Calculated properties

Mg₂Pd₂₁P₆ [Fm3̄m]
functional: r²SCAN
atomic volume: 14.9 Å3/atom

BaCu3O4 [Cmmm]
functional: r2SCAN+U
atomic volume: 15.0 Å3/atom
experiment: volume 14.80 Å³/atom (diffraction)

LuMnSn₂ [Pbam]
functional: r²SCAN
atomic volume: 22.0 Å3/atom

BiSc₃S₆ [P2₁/m]
functional: r2SCAN+D4
atomic volume: 20.7 Å3/atom

chalcopyrite ZnGeSb₂
functional: r2SCAN+rVV10
atomic volume: 28.1 Å3/atom

Th4PdAg [I422]
functional: r²SCAN
atomic volume: 27.3 Å3/atom

YVW2O8 [P2/c]
functional: r2SCAN+U
atomic volume: 11.9 Å3/atom

InGa3N4 [P-43m]
functional: r2SCANh
atomic volume: 12.2 Å3/atom